Computed values

crystal	symmetry	experiment	theory	shear modulus [GPa]	Young's modulus [GPa]
clathrate-I Ge	-	Ge (Fd-3m): shear modulus 55.3 GPa, Young's modulus 132 GPa	r2SCAN	43	106
Ba₈Hf₃O₂₄Sb₄	Cmmm, No. 65	-	r2SCAN	85	211